DFT results

## half-Heusler CuMgBi [F-43m]
M06-SX results
theoretical band gap: 0.00 eV

## Cu3AsSe4 [P-43m]
HSE12s results
theoretical band gap: 0.00 eV
lab value: Cu3AsSe4 (I-42m): band gap = 0.88 eV (298 K)

## Mg2CdZnO4 [R-3m]
HSE06 results
theoretical band gap: 3.42 eV

## KNaSe6At2 [R3]
HSE06 results
theoretical band gap: 1.99 eV

## Z phase (TaCrN), under biaxial strain of +1% in the (100) plane
HISS results
theoretical band gap: 0.00 eV

## CrMo2Pt6Zn3 [Cmmm]
r²SCAN results
remark: not the ground state
theoretical band gap: 0.00 eV

## Sc2NbZn [P4/mmm], -3.6% biaxial strain in (100), no Poisson relaxation
TASK results
theoretical band gap: 0.00 eV

## B2NP [P-4m2], under biaxial strain of +2.4% in the (110) plane
HSE06 results
theoretical band gap: 1.91 eV

## AlBN2 [R3m], [1-100], [0001] shear strain component = +1.5%
r²SCAN results
theoretical band gap: 3.47 eV

## LaSeO3F [P-1]
DD-RSH-CAM+SOC results
theoretical band gap: 7.86 eV

## Sr2IrCd [Cm]
LDA results
theoretical band gap: 0.00 eV

## La2PdCu [Amm2]
HSEsol results
theoretical band gap: 0.00 eV

## InAl3N2As2 [P3m1], under 20 GPa
HSE06 results
theoretical band gap: 0.00 eV

## NiCu4 [C2/m]
r²SCAN results
theoretical band gap: 0.00 eV
lab value: Cu0.8Ni0.2 (alloy): band gap = 0 eV (metallic, no gap)

## W3Rh5 [Amm2], under 4.5 GPa
PBEsol results
theoretical band gap: 0.00 eV

## NbPdAl [I4mm]
HSE06 results
theoretical band gap: 0.00 eV

## ScCuS2 [P3m1]
HSE06 results
theoretical band gap: 1.99 eV
lab value: band gap = 1.8 eV (optical absorption)

## KLaSn2O6 [Imm2], cell parameters taken from KLaTi2O6
TPSS results
theoretical band gap: 3.35 eV

## Pb5Se4Te [C2/m]
HISS results
theoretical band gap: 0.95 eV

## CsLiMgO2 [C2/m]
evGW0@r²SCAN results
theoretical band gap: 5.76 eV

## Ba4Zn2Sb3P [Cm]
r²SCAN results
theoretical band gap: 0.73 eV

## KSePS [Cc]
HSE06 results
theoretical band gap: 2.53 eV

## AlBiO3 [C2/m], +2% biaxial strain in (001), no Poisson relaxation
DD-r²SCANH results
theoretical band gap: 4.66 eV

## BaPt2Cu3 [P6/mmm]
WC results
theoretical band gap: 0.00 eV